When Al$_3$CeNi$_2$ (P6/mmm) is calculated with HSE06+D3, the E$_f$ is -0.68 eV per atom.
Measurements on SrCl2 (Fm-3m) find a refractive index of 1.65 (at 589 nm). When fluorite-type strontium chloride (structure relaxed with r2SCAN+rVV10) is calculated with GGA-PBEsol (remark: on the structure from r²SCAN+rVV10, of the electrons alone, at long wavelengths), the refraction index is 1.73 and the birefringence magnitude is 0.000.
We ran optB86b-vdW on orthorhombic samarium chromite and found that its E$_f$ is -2.97 eV per atom.
When orthorhombic lanthanum gallate is calculated with rev-vdW-DF2, the shear modulus (isotropic average) is 79.8 GPa, the tensile modulus (isotropic) is 205 GPa, the isotropic Poisson's ratio is 0.285, the elastic stiffness coefficient c$_{11}$ is 236 GPa, the elastic stiffness coefficient c$_{12}$ is 96.2 GPa and the elastic stiffness coefficient c$_{13}$ is 102 GPa.
Experimentally, Rh2O3 (phase not stated) has a formation enthalpy of -383 kJ/mol (298 K). We ran vdW-DF-cx on α-rhodium(III) oxide and found that its E$_f$ is -0.77 eV per atom.
Measurements on Na2S (Fm-3m) find a C44 of 21.3 GPa (antifluorite). We ran GGA-PBEsol on antifluorite sodium sulfide (Fm$\bar{3}$m) and found that its elastic stiffness coefficient c$_{33}$ is 55.4 GPa, its elastic stiffness coefficient c$_{44}$ is 17.7 GPa and its elastic stiffness coefficient c$_{66}$ is 17.7 GPa.
When SiI4 (Pa-3) is measured, the formation enthalpy is -45.3 kcal/mol, or -0.393 eV/atom (298 K). We ran revPBE on silicon tetraiodide (Pa$\bar{3}$) (remark: it relaxed far from the starting structure) and found that its E$_f$ is -0.44 eV per atom.
When NiCO3 (R-3c) is measured, the formation enthalpy is -1.428 eV/atom (single crystal, 298 K). We ran RPA on nickel carbonate (R$\bar{3}$c) (based on the r²SCAN + U crystal structure) (remark: from ferromagnetic fcc Ni and O₂ molecules) and found that its E$_f$ is -1.38 eV per atom.
We ran DFT-LDA on inverse spinel magnesium indium sulfide (Imma) and found that its E$_f$ is -0.88 eV per atom.
We ran optB88-vdW on CeMoO4Cl (Pc) and found that its calculated band gap is 0.05 eV.
We ran HSE06+D3 on barium copper sulfur fluoride (P4/nmm) and found that its volume is 18.2 A^3/atom.
When weissbergite (thallium antimony sulfide) is calculated with OFR2, the E$_f$ is -0.37 eV per atom.
In the lab, AlN (P63mc) shows a zone-centre LO phonon of 890 cm⁻¹ (hexagonal, single crystal, A1, infrared spectroscopy). When wurtzite AlN (P63mc) is calculated with revPBE+D3 (remark: the highest of several in any direction), the wavenumber of the LO mode at the zone centre is 914 1/cm.
In experiments on Cu2La (P6/mmm), the volume is 20.76 Å³/atom (diffraction). When Cu$_2$La (P6/mmm) is calculated with r2SCAN0, the volume is 21.0 A^3/atom.
Experiment gives EuZn2P2 (P-3m1) a saturation moment per atom of 1.4 μB (trigonal anti-La2O3 (CaAl2Si2) type, single crystal, in a saturating field, magnetisation versus field). We ran DFT-LDA on trigonal europium zinc phosphide EuZn2P2 (P-3m1, trigonal) and found that its net magnetization is 1.40 μB/atom.
Measurements on LaPO4 (P21/c) find a band gap of 8.7 eV. When lanthanum phosphate (P2$_1$/c) is calculated with HSEsol, the calculated E$_g$ (direct) is 7.69 eV.
In the lab, ReB4 (P63/mmc) shows a = 2.93, c = 10.815 Å (hexagonal, puckered boron layers linked by B2 dumbbells, 300 K, synchrotron powder XRD). We ran PBE0 on ReB4 (P63/mmc) and found that its unit cell dimension a is 2.912 angstrom and its lattice constant c is 10.772 angstrom.
When InSb (F-43m) is measured, a = 6.47 Å (single crystal, 300 K). We ran revPBE+D3 on zinc blende indium antimonide (F$\bar{4}$3m) and found that its unit cell dimension a is 6.520 angstrom.
We ran B3LYP on NaCl-type indium monotelluride (remark: without LO-TO splitting) and found that its top zone-centre optical mode is 56 1/cm.
Experiment gives Cs3Bi2Br9 (P-3m1) a = 7.956, c = 9.841 Å (powder XRD). We ran rev-vdW-DF2 on cesium bismuth bromide (P$\bar{3}$m1) and found that its unit cell dimension a is 7.927 angstrom and its lattice constant c is 9.841 angstrom.
In the lab, ReB2 (P63/mmc) shows a Debye temperature of 738 K (polycrystal, 300 K, from elastic constants, resonant ultrasound spectroscopy). When hexagonal rhenium diboride is calculated with r2SCAN0, the Θ$_D$ is 776 K.
Experiment gives TaC (Fm-3m) a volume of 11.04 Å³/atom (diffraction). We ran optB88-vdW on rock-salt TaC (Fm-3m) and found that its volume is 11.2 A^3/atom.
As measured, Bi6Cu3IS10 (Pnma) has a = 17.476, b = 4.008, c = 27.391 Å (296 K, diffraction, on the paper's own axes). When Bi$_6$Cu$_3$IS$_{10}$ (Pnma) is calculated with MS2, the unit cell dimension a is 17.413 angstrom, the unit-cell parameter b is 3.980 angstrom and the lattice constant c is 27.324 angstrom.
Experimentally, NiY (Pnma) has a = 7.156, b = 4.124, c = 5.515 Å (diffraction, on the paper's own axes). We ran PBE+D3 on FeB-type NiY (Pnma) and found that its unit cell dimension a is 6.975 angstrom, its unit-cell parameter b is 4.155 angstrom and its lattice constant c is 5.376 angstrom.